Benchmark for tetradymite-type Bi2Te2Se

Lattice constant c. Experiment gives 29.922 Å (powder X-ray diffraction). Calculations give 30.27 Å with rev-vdW-DF2, 30.85 Å with r2SCAN+rVV10, 30.83 Å with r2SCAN+D3(BJ) and 30.66 Å with HSE06+D3.

Highest zone-center phonon (calculated without LO-TO splitting). Measurements give 155 cm⁻¹ (at 10 K, by Raman scattering, on a single crystal) and 154.7 cm⁻¹ (4 K, Raman scattering). Calculations give 178.4 cm⁻¹ with GFN1-xTB (tight binding), 152.1 cm⁻¹ with PET-OMat-S+D3(BJ) (machine-learned potential), 151.2 cm⁻¹ with LDA, 162.3 cm⁻¹ with HSE06+D3(BJ), 146.3 cm⁻¹ with rev-vdW-DF2, 141.8 cm⁻¹ with rVV10, 155.3 cm⁻¹ with r2SCAN+D3(BJ), 155 cm⁻¹ with r2SCAN+rVV10 and 150.4 cm⁻¹ with PET-MAD-S 1.6+D3(BJ) (machine-learned potential).

Density. Measurements give 8.08 g/cm³ (kawazulite, calculated from X-ray cell) and 7.5 g/cm³ (kawazulite). Calculations give 7.56 g/cm³ with r2SCAN+rVV10, 7.25 g/cm³ with rVV10, 7.668 g/cm³ with HSE06+D3, 7.59 g/cm³ with rev-vdW-DF2, 7.8 g/cm³ with vdW-DF-cx, 7.56 g/cm³ with r2SCAN+D3, 7.24 g/cm³ with r2SCAN, 7.583 g/cm³ with r2SCAN+D3(BJ), 7.42 g/cm³ with optB88-vdW, 7.62 g/cm³ with optB86b-vdW and 7.48 g/cm³ with r2SCAN+D4.

Lattice thermal conductivity at 300 K. Measurements give 0.013 W/(cm K), or 1.3 W/(m K) (thermal conductivity, 300 K, lattice part, n-type) and 1.56 W/(m K) (thermal conductivity, total, zero Seebeck coefficient). Calculations give 1.87 W/(m K) with Boltzmann equation in r2SCAN+rVV10, 1.81 W/(m K) with Boltzmann equation in r2SCAN+D4 and 1.9 W/(m K) with r2SCAN+rVV10.

Band gap. Measurements give 0.3 eV, 0.28 eV (kawazulite, rhombohedral tetradymite-type, 295 K, infrared transmission) and 0.29 eV (maximum of Bi2Te3-Bi2Se3 alloy series, near this composition). Calculations give 0.30 eV with vdW-DF2, 0.15 eV with TPSS, 0.38 eV with HSE06+D3(BJ), 0.61 eV with EV93, 1.18 eV with PBE0, 0.00 eV with PBEsol+D3, 0.71 eV with HSE06, 0.67 eV with GW (G0W0 from r2SCAN), 0.74 eV with HLE17, 0.52 eV with r2SCAN, 0.74 eV with GLLB-SC, 0.57 eV with r2SCAN+D3, 0.69 eV with evGW@r2SCAN and 0.18 eV with LDA.

Lattice constant a. Measurements give 4.284 Å (X-ray diffraction). Calculations give 4.329 Å with rev-vdW-DF2, 4.303 Å with r2SCAN+D3(BJ), 4.29 Å with HSE06+D3 and 4.304 Å with r2SCAN+rVV10.

Formation energy. Measurements give -102 kJ/mol, or -0.211 eV per atom (formation enthalpy, at 298 K, by electromotive force measurements). Calculations give -0.293 eV/atom with rev-vdW-DF2, -0.322 eV/atom with RPA@r2SCAN, -0.312 eV/atom with PBEsol+D3, -0.338 eV/atom with optB88-vdW, -0.304 eV/atom with PBE+D3(BJ), -0.346 eV/atom with r2SCAN+D4, -0.343 eV/atom with r2SCAN+D3(BJ), -0.342 eV/atom with r2SCAN, -0.295 eV/atom with optB86b-vdW, -0.346 eV/atom with r2SCAN+D3, -0.345 eV/atom with r2SCAN+rVV10, -0.318 eV/atom with vdW-DF2, -0.291 eV/atom with vdW-DF-cx and -0.28 eV/atom with LDA.